Computed values

monoclinic ZrTaSn2S8 in #10 by MS-B86bl (remark: doubtful: it includes the strain energy of another functional's geometry) → formation energy -0.71 eV atom⁻¹
trigonal InSiO3 in #162 by evGW0@r2SCAN → computed lowest direct band-gap energy E_dir 4.544 eV
monoclinic Sr2GaTe4 in #11 by HSE06 hybrid DFT → density of states within about 0.4 eV of the Fermi energy 0.049 states/eV per atom
TaNb2Mo2W6 in Cm, -3% biaxial strain in the (100) plane, other dimensions held by DFT (PBEsol) → density of states within about 0.4 eV of the Fermi energy 0.429 states/eV per atom, strain energy 62.37 meV per atom, direction-averaged in-plane stress σ_ip (positive for tension) -22.37 GPa
tetragonal AuCu2GaS4 in #121, -1% biaxial strain in the (001) plane by HSE06 hybrid DFT → density of states within about 0.2 eV of the Fermi energy 0.520 states/eV per atom
rhombohedral GaAl3BAs5 in #160, R3m order with 29% unlike pairs by DFT (PBEsol) → computed E_gap 0.21 eV
RbCrS2O8 in P-3, +3.6% shear strain between [0001] and [1-100] by r2SCAN meta-GGA (remark: doubtful) → conduction-band effective mass 7.68 m₀
cubic Cr3Au in #223, on the lattice of V3Au by DFT (PBEsol) → computed E_gap 0.00 eV
orthorhombic MnIrZn4 in #71 by HSE12 (remark: not the ground state) → net magnetization 0.73 μ_B/atom
cubic MgCo2 in #227, spins parallel by DFT (PBEsol) → degree of spin polarisation around E_F -64.41 %, maximum spin magnetic moment on a single atom 1.456 μB
orthorhombic Cs4Au2PBi in #38 by HSE06 hybrid DFT → computed lowest direct band-gap energy E_dir 1.506 eV, Voigt–Reuss–Hill shear modulus 4.14 GPa, VRH-averaged elastic modulus E 11.36 GPa, VRH Poisson's ratio 0.370, polycrystalline longitudinal sound velocity 1.837 km s⁻¹, polycrystalline transverse sound velocity 0.835 km s⁻¹
cubic TiMo2 in #227 by DFT (PBEsol) → atomic volume 16.5 Å³/atom
MoTi4N5 in I4/mmm, on the lattice of HfTi4N5 by r2SCAN meta-GGA → mean NN distance 2.138 angstrom, mean distance d_avg of the 6 nearest atoms from the Mo site 2.170 angstrom
orthorhombic In2AsP in #26 by PBEsol+D3(BJ) (remark: doubtful: it includes the strain energy of another functional's geometry) → energy difference ΔE with respect to the Cm ordered configuration -2.209 meV per atom
Li2HgGeS3Se in Cm by AM05 → conduction-band effective mass 0.20 m₀
rhombohedral Zr6CAs in #148 by r2SCAN meta-GGA → elastic stiffness coefficient c33 190.8 GPa, elastic stiffness coefficient c44 36.07 GPa, VRH Poisson's ratio 0.346, polycrystalline longitudinal sound velocity 4.942 km s⁻¹, polycrystalline transverse sound velocity 2.398 km s⁻¹, Θ_D (elastic) 294.4 K
CuAu-ordered InGaP2 in #115, on the lattice of InAlP2 by DFT-LDA → conduction-band effective mass 0.06 m₀ [experiment: InGaP2 (alloy, F-43m): electron mass = 0.092 m_e (film, optically detected cyclotron resonance)]
tetragonal YRu4Si6 in #121 by PBEsol+DMFT → computed E_gap 0.00 eV
monoclinic GaNbO4 in #12, +4.5% biaxial strain in the (001) plane by r2SCAN meta-GGA (remark: doubtful) → conduction-band effective mass 1.49 m₀
cubic BiTe in #225 by HSE06 hybrid DFT → atomic volume 33.1 Å³/atom [experiment: volume = 33.85 Å³/atom (diffraction)]
tetragonal AgAl2Se4 in #111 by r2SCAN+D4 → formation energy -0.70 eV atom⁻¹
C4H5N3Se in P-1, at 3 GPa by rVV10 → atomic volume 9.5 Å³/atom
tetragonal KAlTe2 in #84, +1.5% biaxial strain in the (001) plane by HSE06 hybrid DFT → unit-cell parameter a 8.030 angstrom, cell parameter along the c axis 6.341 angstrom, crystallographic density D_x 2.610 g/cm3, mean NN distance 2.848 angstrom, minimum distance from K to its nearest neighbors 3.524 angstrom, d_max from K to its first coordination shell 4.317 angstrom
tetragonal NbCo2Al in #123 by r2SCAN meta-GGA → elastic stiffness coefficient c13 152.6 GPa, elastic stiffness coefficient c33 329.9 GPa, elastic stiffness coefficient c44 122.9 GPa, VRH Poisson's ratio 0.290, polycrystalline longitudinal sound velocity 6.638 km s⁻¹, polycrystalline transverse sound velocity 3.607 km s⁻¹
CaIn2As in P4/mmm by r2SCAN meta-GGA → crystallographic density D_x 5.786 g/cm3, mean NN distance 3.072 angstrom, unit-cell parameter a 4.344 angstrom, cell parameter along the c axis 5.240 angstrom, mean distance d_avg of the 12 nearest atoms from the As site 3.293 angstrom
cubic Ba4Al6O12Te in #217 by HSE06 hybrid DFT → conduction-band effective mass 0.38 m₀
trigonal Cs2MnF6 in #164, +2% biaxial strain in the (0001) plane by r2SCAN meta-GGA → conduction-band effective mass 5.28 m₀
Tl2SnCl6 in Fm-3m, +1.5% biaxial strain in the (001) plane by GW (G0W0 from PBE) → computed E_gap 4.26 eV
rhombohedral ScCr2AlO6 in #146, +1.6% uniaxial strain along [0001], other dimensions held by LDA+U → maximum spin magnetic moment on a single atom 2.603 μB, strain energy 2.564 meV per atom, σ_uniaxial (tensile > 0) 5.360 GPa
tetragonal AsTaO4 in #115 by PBE0@PBE → computed E_gap 2.54 eV
tetragonal FeCo3Cd4 in #123 by SevenNet-l3i5 (machine-learned potential) (remark: doubtful: it relaxed to a cell whose proportions differ from the given one's by over 8%; without LO-TO splitting) → highest Γ-point phonon frequency 214 1/cm
tetragonal KV2S2O in #123 by PBEsol+DMFT → largest persistent d-electron local moment in the paramagnet 2.109 μB, largest instantaneous d-electron local moment 2.475 μB